According to HSE06+D3, La2TeS2 (P-3m1) has a calculated smallest direct band-gap energy E_g,dir of 2.96 eV, a calculated E_g (with SOC) of 2.48 eV, a ρ_calc of 5.41 g/cm^3 and an energy above the convex hull of competing phases of 2 meV per atom.

According to DFT-HSE06, RaZnOS (Cmcm) has a calculated smallest direct band-gap energy E_g,dir of 3.27 eV, a calculated E_g (with SOC) of 3.24 eV, a ρ_calc of 6.80 g/cm^3 and an energy above the convex hull of competing phases of 3 meV per atom.

At the DFT-HSE06 level, Ge3Si (P-4m2) shows a calculated smallest direct band-gap energy E_g,dir of 1.18 eV and a calculated E_g (with SOC) of 0.83 eV.

At the r²SCAN0 level, Sc4Sr3O9 (R3) shows a calculated smallest direct band-gap energy E_g,dir of 6.15 eV, a ρ_calc of 4.50 g/cm^3 and an energy above the convex hull of competing phases of 46 meV per atom.

At the r²SCAN+U level, NbCrO4 (C2/m) shows a calculated smallest direct band-gap energy E_g,dir of 2.49 eV and a calculated E_g (with SOC) of 2.49 eV. Measurements on NbCrO4 (alloy, P42/mnm) find a band gap of 2.39 eV (UV-vis diffuse reflectance).

According to DFT-HSE06, VIn3O6 (Ia-3) has a calculated smallest direct band-gap energy E_g,dir of 2.22 eV and a calculated E_g (with SOC) of 2.19 eV.

According to DFT-HSE06, K2Te3 (Pnma) has a calculated smallest direct band-gap energy E_g,dir of 1.52 eV.

At the DFT-HSE06 level, Al4CdAs4Se (R3m) shows a calculated smallest direct band-gap energy E_g,dir of 2.42 eV.

At the DFT-HSE06 level, GaLa3O6 (Cmc2_1) shows a calculated smallest direct band-gap energy E_g,dir of 5.65 eV.

According to DFT-HSE06, AlHo3S6 (Cmc2_1) (remark: 4f levels left out) has a calculated smallest direct band-gap energy E_g,dir of 3.21 eV and a calculated E_g (with SOC) of 3.16 eV.

According to DFT-HSE06, MgBeSn2P4 (I-4) has a calculated smallest direct band-gap energy E_g,dir of 1.95 eV.

At the DFT-r2SCAN level, BaGe7N10 (Pc) shows a calculated smallest direct band-gap energy E_g,dir of 3.01 eV.

According to DFT-HSE06, Ga3InSb4 (P-43m) has a calculated smallest direct band-gap energy E_g,dir of 0.53 eV. As measured, Ga0.75In0.25Sb (alloy, F-43m) has a band gap of 0.5 eV (polycrystal, 300 K, electrical and optical).

At the DFT-HSE06 level, Cu2SiSe2S (Cmc2_1) shows a calculated smallest direct band-gap energy E_g,dir of 2.20 eV, a ρ_calc of 4.81 g/cm^3 and an energy above the convex hull of competing phases of 22 meV per atom.

According to DFT-HSE06, Ca3Li4Ge2N6 (C2/m) has a calculated smallest direct band-gap energy E_g,dir of 3.93 eV.

According to DFT-HSE06, V2Ca3O8 (C2/m) has a calculated smallest direct band-gap energy E_g,dir of 5.33 eV, a ρ_calc of 3.41 g/cm^3 and an energy above the convex hull of competing phases of 10 meV per atom. In experiments on V2Ca3O8 (II, trigonal, R3c), the density is 3.177 g/cm³ (X-ray). In experiments on V2Ca3O8 (R3c), the optical gap is 3.55 eV (powder, UV-vis diffuse reflectance onset).

According to DFT-HSE06, RuAl3 (P42/mnm) has a calculated smallest direct band-gap energy E_g,dir of 1.23 eV.

At the DFT-HSE06 level, AgGaTe2 (I-42d) shows a calculated smallest direct band-gap energy E_g,dir of 1.25 eV. Experimentally, it has a band gap of 1.35 eV (chalcopyrite).

At the DFT-HSE06 level, tetradymite-type Sb2Te2Se shows a calculated smallest direct band-gap energy E_g,dir of 0.39 eV. Measurements on Sb2Te2Se (R-3m) find a band gap of 0.34 eV (296 K, optical transmission).

According to r²SCANh, SnAlCuSe4 (I-4) has a calculated smallest direct band-gap energy E_g,dir of 1.67 eV, a calculated E_g (with SOC) of 1.60 eV, a ρ_calc of 4.95 g/cm^3 and an energy above the convex hull of competing phases of 4 meV per atom. As measured, SnAlCuSe4 (tetragonal) has a band gap of 1.9 eV.

According to DFT-HSE06, matlockite-type BaBrF (P4/nmm) has a calculated smallest direct band-gap energy E_g,dir of 6.07 eV, a ρ_calc of 5.09 g/cm^3 and an energy above the convex hull of competing phases of -47 meV per atom. In experiments on BaBrF (P4/nmm), the band gap is 8.3 eV (excitation spectrum threshold) and the density is 4.96 g/cm³ (291 K).

According to DFT-HSE06, orthorhombic ZnGeN2 has a calculated smallest direct band-gap energy E_g,dir of 3.21 eV. As measured, it has a band gap of 3.4 eV (beta-NaFeO2-type orthorhombic, powder, UV-vis diffuse reflectance).

At the r²SCAN+U level, Mn3V2Si3O12 (Ia-3d) shows a calculated smallest direct band-gap energy E_g,dir of 1.35 eV.

At the DFT-r2SCAN level, SrK2P4O12 (I-4) shows a calculated smallest direct band-gap energy E_g,dir of 6.61 eV and a calculated E_g (with SOC) of 6.54 eV.